Calculated properties

## Nd2Zn5Pb (space group Cmcm)
r2SCAN results
enthalpy of formation: -0.46 eV/atom

## AsSCl (space group P21/c)
r2SCAN+rVV10 results
enthalpy of formation: -0.49 eV/atom

## NaBeB3O6 (space group Pna21)
r2SCAN results
enthalpy of formation: -2.62 eV/atom

## Zr5Pt (space group P4/mmm)
r2SCAN results
enthalpy of formation: -0.35 eV/atom

## BaCa3Zn3 (space group R-3m)
r2SCAN results
enthalpy of formation: -0.14 eV/atom

## GdYC2I2 (space group Cm)
r2SCAN+rVV10 results
enthalpy of formation: -1.05 eV/atom

## KBBr4 (space group Pmn21)
r2SCAN+rVV10 results
enthalpy of formation: -1.04 eV/atom

## SiAs2 (space group Pnma)
r2SCAN+rVV10 results
enthalpy of formation: -0.02 eV/atom
experimental value: SiAs2 (Pbam): formation enthalpy = -11.1 kJ/mol (298 K, direct synthesis drop calorimetry)

## HfRh6Ge3P (space group P-6m2)
r2SCAN results
enthalpy of formation: -0.70 eV/atom

## Y5TiP6 (space group C2/m)
r2SCAN results
enthalpy of formation: -1.71 eV/atom

## Rb2HgTeO4 (space group I-4)
r2SCAN+rVV10 results
enthalpy of formation: -1.22 eV/atom

## copper molybdate (space group Cmcm)
r2SCAN+U results
enthalpy of formation: -1.52 eV/atom
experimental value: CuMoO4 (P-1): formation enthalpy = -226.6 kcal/mol

## SrAg4Sn (space group F-43m)
r2SCAN results
enthalpy of formation: -0.23 eV/atom

## Sc2AgZn3 (space group Fmmm)
r2SCAN results
enthalpy of formation: -0.34 eV/atom

## Ti2TaPd8 (space group C2/m)
r2SCAN results
enthalpy of formation: -0.55 eV/atom

## BaAgIn2Ge (space group I4mm)
r2SCAN results
enthalpy of formation: -0.47 eV/atom

## ErV6Sn6 (space group P6/mmm)
r2SCAN results
enthalpy of formation: -0.26 eV/atom

## CdReO4Br (space group C2/m)
r2SCAN results
enthalpy of formation: -1.56 eV/atom

## CuCd3Cl8 (space group C2/m)
r2SCAN+rVV10 results
enthalpy of formation: -1.24 eV/atom

## Au4SnSb (space group F-43m)
r2SCAN results
enthalpy of formation: 0.09 eV/atom

## sodium orthoniobate (space group P2/c)
r2SCAN results
enthalpy of formation: -2.43 eV/atom

## double perovskite La2CuIrO6 (space group P-1)
r2SCAN results
enthalpy of formation: -2.30 eV/atom

## MgPtF6 (space group C2/m)
r2SCAN+rVV10 results
enthalpy of formation: -2.40 eV/atom

## K3NaTe4 (space group Immm)
r2SCAN+rVV10 results
enthalpy of formation: -0.90 eV/atom

## Hg2MnCl6 (space group C2/m)
r2SCAN+U+rVV10 results
enthalpy of formation: -1.03 eV/atom

## NiRuIr2 (space group Pmmm)
r2SCAN results
enthalpy of formation: 0.00 eV/atom

## AuGa8 (space group I4/mmm)
r2SCAN results
enthalpy of formation: 0.10 eV/atom

## AgCuSbS4 (space group Imma)
r2SCAN results
enthalpy of formation: -0.16 eV/atom

## VNiCuZn (space group P4mm)
r2SCAN results
enthalpy of formation: -0.11 eV/atom

## ScNi2Pd (space group P4/mmm)
r2SCAN results
enthalpy of formation: -0.50 eV/atom

## SrGe2O3S2 (space group P21/c)
r2SCAN results
enthalpy of formation: -1.77 eV/atom

## Mg3Fe2Ga (space group Fd-3m)
r2SCAN results
enthalpy of formation: -0.04 eV/atom